Simulation summary

Crystal, Symmetry, Theory, Remark, Result, measured
tetragonal Ru2Si2U, "I4/mmm, #139", PBE+D3, in its own antiferromagnetic order, net magnetization 0.00 Bohr magnetons per atom, -
orthorhombic C2CeNi, "Amm2, #38", LDA, -, volume per atom 12.3 A^3/atom, -
cubic Laves phase Al2Lu, -, vdW-DF-cx, -, formation energy from the elements -0.50 eV per atom, -
orthorhombic CuRbSe3Zr, "Cmcm, #63", revPBE+D3, -, lattice parameter along the a axis 3.833 Å; cell length b 15.001 Å; unit-cell edge length c 10.077 Å, "a = 3.895 Å (single crystal, 293 K, single-crystal X-ray diffraction, on the paper's own axes)"